Computed values

Formula & Symmetry & Case & Method & Remark & Result & experiment \\
\hline
SiGe & P3m1 & +1.6% biaxial strain in the (0001) plane, other dimensions held & Tersoff (force field) & without LO-TO splitting & highest zone-center phonon frequency 489 cm-1 & Si0.5Ge0.5 (diamond-type random alloy, Fd-3m): highest zone-centre phonon 490 cm⁻¹ (film, 300 K, Raman scattering) \\
Hg3SSeTe & P3m1 & - & PBE+D3 & - & elastic constant C44 8.21 GPa; Poisson's ratio (Hill average) 0.398; longitudinal speed of sound in a polycrystal 2.792 km/s; transverse speed of sound in a polycrystal 1.151 km/s; elastic Debye temperature 124.6 K & - \\